First-principles data

Al2InN4Sc (I-4m2) by MACE-MPA-0 (machine-learned potential) → ΔHf -0.9 eV atom⁻¹
ZrRh6Au2 (Immm) by r²SCAN → density of electronic states g(E) within roughly 0.2 eV on either side of the Fermi level 1.124 states/eV per atom
Ga2Al3P5 (Cm), on the lattice of Ga2Al3As5 by HSE → calculated minimum direct band gap 2.545 eV
Ag6BiO8Sb (R3), at the lattice parameters of Ag6BiAsO8 by TM → calculated band-gap energy 0.0 eV
Ca2Fe2Sn2C (C2/m) by PET-OMat-S (machine-learned potential) → bulk modulus K 61 GPa
SrMg2Au2Al2 (R-3m) by HSE → calculated band-gap energy 0.0 eV
IrCo2RuSi4 (Pmmm), at 5 GPa by r²SCAN → cell parameter a 3.234 Å, b 3.776 Å, c 7.562 Å, density 9.415 g/cm^3, mean nearest-neighbour (NN) spacing 2.473 Å, minimum first-shell coordination distance d_min of Si 2.467 Å
AuCoRu2 (P4/mmm) by r²SCAN-L (remark: doubtful) → net magnetization 0.5 Bohr magnetons per atom
I6In2RbY (R3) by HSE → calculated minimum direct band gap 3.341 eV, hole effective mass (harmonic mean over directions) 0.837 m_0
MoNbW3 (Fmm2), +3% strain along [010], no Poisson relaxation by GGA-PBEsol → density of electronic states g(E) within roughly 0.2 eV on either side of the Fermi level 0.462 states/eV per atom, tension-positive uniaxial stress 12.14 GPa
C10H4Br4N2 (Cc), external pressure of 6 GPa by r²SCAN+D3(BJ) → cell parameter a 7.230 Å, b 19.24 Å, c 7.511 Å, density 3.267 g/cm^3, mean nearest-neighbour (NN) spacing 1.341 Å, minimum first-shell coordination distance d_min of Br 1.882 Å [expt.: C10H4Br4N2 (Cc): a = 8.111, b = 20.376, c = 8.266 Å (110 K, X-ray diffraction, on the paper's own axes)]
Al3Ir4MgRh4Zn4 (P-42m) by GGA-PBEsol → atomic volume 13 Å³/atom
Co4GeSi (Pmc2_1) by WC (remark: doubtful: it includes the strain energy of another functional's geometry) → ΔHf -0.3 eV atom⁻¹
CSe2 (Cmce) by r²SCAN+rVV10 → calculated band-gap energy 2.0 eV
Cu3Ir2Ni (Pmmm) by r²SCAN → min. optical phonon freq. at Γ (imag. as negative) 74.74 cm^-1
F5GaGe (C2/c), at the lattice parameters of SnGaF5 by HSE06+BSE → binding energy of the first direct exciton 1.043 eV, 589 nm reflectivity 7.713 %, refractive index at 589 nm 1.769
Se4Sn3Te2Zn3 (P3m1) by SevenNet-0 (machine-learned potential) (remark: without LO-TO splitting) → ω_max(Γ) 190 cm^-1
C5Sn4W (P3m1) by BEEF-vdW → ΔHf 0.8 eV atom⁻¹
Ag2AuS2 (I4/mmm) by rev-vdW-DF2 → ΔHf -0.1 eV atom⁻¹
PtSe6Ti2 (C2/m), external pressure of 6 GPa by r²SCAN → density of electronic states g(E) within roughly 0.2 eV on either side of the Fermi level 0.135 states/eV per atom
BiCl6V (R-3), uniaxially strained by -1% along [0001] by HSEsol → calculated band-gap energy 2.4 eV
Ge3MoNb4 (I4/mcm) by GGA-PBEsol → min. optical phonon freq. at Γ (imag. as negative) 94.91 cm^-1
Fe4GaIr2Ru2Ti4Zn3 (Fmm2), external pressure of 6 GPa by GGA-PBEsol → density of electronic states g(E) within roughly 0.4 eV on either side of the Fermi level 0.899 states/eV per atom, spin polarisation near the Fermi level -54.30 %, largest atomic spin magnetic moment 1.298 Bohr magnetons
NaLi2Rh3S6 (R-3), +1.6% uniaxial strain along [0001] by HSE (remark: doubtful: the k-points may have missed a band edge, or a crossing of bands) → calculated band-gap energy 2.1 eV